DFT results

The (100) surface of LaCu2GaSn (P4/nmm) (8.7 Å film) was studied in HSE06 hybrid DFT, where its N(E) within ~0.2 eV of E_F equals 0.528 states/eV per atom.

Within r2SCAN meta-GGA, NbPdSi (P-62m) is found to have an average volume per atom of 15.1 Å³ per atom.

Within MACE-MPA-0 (machine-learned potential), a neutral Cu interstitial in CuGa5 (I4/mcm) (in the copper-rich limit, using a cell of 24 atoms) is found to have a ΔE_f of 0.32 eV.

the Pb3SnSe4(110) surface (P4/mmm) (t_film = 6.1 Å) was studied in HISS (remark: doubtful: it includes the strain energy of another functional's geometry), where its surface energy σ equals 0.10 J/m2.

Ir4BiAs3S4 (R3) was studied in HSE06 hybrid DFT, where its calculated energy gap equals 2.05 eV.

Within PBEsol+DMFT, BaVSnF6 (P1) is found to have a max. long-lived d moment (PM state) of 2.953 μB and an instantaneous d-shell moment (maximum over sites) of 2.996 μB.

A neutral Ge vacancy defect in La2GeMoO8 (I-4) (supercell of 48 atoms) was studied in AM05 (remark: doubtful), where its calculated largest eigenvalue gap in the neighborhood of the Fermi level equals 1.728 eV.

A substitutional As impurity at the Se site in RbFeSe2 (C2/c) (site fraction 1/16) was studied in r2SCAN meta-GGA, where its energy of substitution equals 1.88 eV.

Within r2SCAN meta-GGA, the ScPdGa(001) surface (Pnma) (t_film = 7.5 Å) is found to have a N(E) within ~0.2 eV of E_F of 0.719 states/eV per atom.

ordered Hf2Zr0.25Ti0.75N (C2/m) was studied in PET-MAD-S 1.6 (machine-learned potential), where its bulk modulus B_0 equals 140 GPa.

Within r2SCAN+rVV10, a neutral Au interstitial in InAu2Bi (Pm) (24-atom cell, from the pure elements) is found to have a ΔE_f of 0.76 eV.

Within TM, the ordered Mg0.4Cd0.6Te(100) surface (Imm2) (t_film = 6.9 Å) (remark: doubtful: it includes the strain energy of another functional's geometry) is found to have a surface energy σ of 0.36 J/m2.

Within PET-OMAD-S (machine-learned potential), the Sc4BBrCl4(010) surface (C2/m) (t_film = 5.3 Å) is found to have a surface energy σ of 0.97 J/m2.

A substitutional Se impurity at the O site (site 1 of 4) in CaGa4O7 (C2/c) (site fraction 1/14) was studied in HSE06 hybrid DFT, where its calculated largest eigenvalue gap in the neighborhood of the Fermi level equals 2.666 eV and its calculated energy gap between occupied and unoccupied states equals 2.666 eV.

Within r2SCAN+D3(BJ)-ATM, a sheet of IrSnSe4 (C2/m) (2 monolayers) is found to have a calculated energy gap of 0.00 eV.

Within HSE06 hybrid DFT, a neutral Sr-on-Tl antisite (site 2 of 2) in SrTl2SnCl6 (R3) (30-atom cell, from the pure elements) is found to have a ΔE_f of -2.70 eV.

Heusler YPd2Sn was studied in r2SCAN meta-GGA, where its N(E) within ~0.2 eV of E_F equals 0.473 states/eV per atom and its mean carrier speed at the Fermi energy equals 5.409 10⁵ m/s.

Within HSE06 hybrid DFT, YAgSeTe (C2/m) is found to have a unit-cell edge length a of 8.001 Å, a b-axis lattice constant of 4.621 Å, a length of lattice vector c of 12.10 Å, a ρ_calc of 6.139 g/cm^3, a mean distance to the closest neighbouring atom of 2.829 Å and a mean interatomic distance between selenium and its 7 nearest neighbouring atoms of 3.083 Å.

the BaPd2GaSb(100) surface (P4/nmm) (t_film = 6.9 Å) was studied in v2-sregTM, where its N(E) within ~0.2 eV of E_F equals 0.847 states/eV per atom.

Within DFT (PBEsol), Fr2HgF2Cl2 (I4/mmm) is found to have an electron effective mass of 0.49 m_0.

A substitutional In impurity at the Si site in NbCoSi (P4/nmm) (site fraction 1/8) was studied in optB88-vdW (remark: doubtful: it includes the strain energy of another functional's geometry), where its energy of substitution equals 3.02 eV.

Within r2SCAN meta-GGA, the SrSnO3(110) surface (Cmcm) (t_film = 6.1 Å) is found to have an IP of 5.76 eV. As measured, SrSnO3 (Pnma) has an ionisation energy of 7.923 eV (film, 11 nm, in situ UPS).

The (100) surface of MgZn2S3 (Cmc21) (5.8 Å film) was studied in HSE06 hybrid DFT, where its mean distance to the closest neighbouring atom equals 2.297 Å, its z_max − z_min of the slab's atomic positions equals 4.179 Å and its shortest interatomic distance d_min equals 2.247 Å.

Within r2SCAN+SOC, a substitutional Re impurity at the W site (site 2 of 3) in TiW7 (P-4m2) (site fraction 1/28) is found to have a N(E) within ~0.4 eV of E_F of 0.571 states/eV per atom.